DFT results

## HfTaSe₄ in No. 10
DFT-LDA results
average DOS within approximately ±0.2 eV of the Fermi level: 0.365 states/eV per atom

## ordered HfS₁.₇₅Se₀.₂₅ in No. 156, Cl(S) (site 2 of 3), 1 in 21
PET-OMat-S+D3(BJ) (machine-learned potential) results
ΔE_sub: -0.54 eV

## BiSbTe₃ in No. 11
PBEsol+D3(BJ) results
remark: doubtful: the gap is so narrow that the bands may be crossed or inverted
calculated min. direct gap: 0.102 eV

## RuGe in No. 221, (110) surface, 10.6 Å film
GGA-PBEsol results
work function φ: 4.93 eV

## AlNi in R-3m
SevenNet-0 (machine-learned potential) results
volume: 12.0 Å³ per atom
experiment: AlNi (Pm-3m): volume 11.96 Å³/atom (diffraction)

## B27 FeB, (010) surface, 7.4 Å film
CHGNet 0.3.0 (machine-learned potential) results
surface formation energy: 1.67 J/m2

## BN in F-43m, (110) surface, 7.7 Å film
GGA-PBEsol results
ionisation energy: 6.63 eV

## Pb3Ti2SnO9 in Cmm2, neutral Pb vacancy (site 1 of 2), 30-atom cell, from the pure elements
GGA-PBE results
energy of formation: 3.99 eV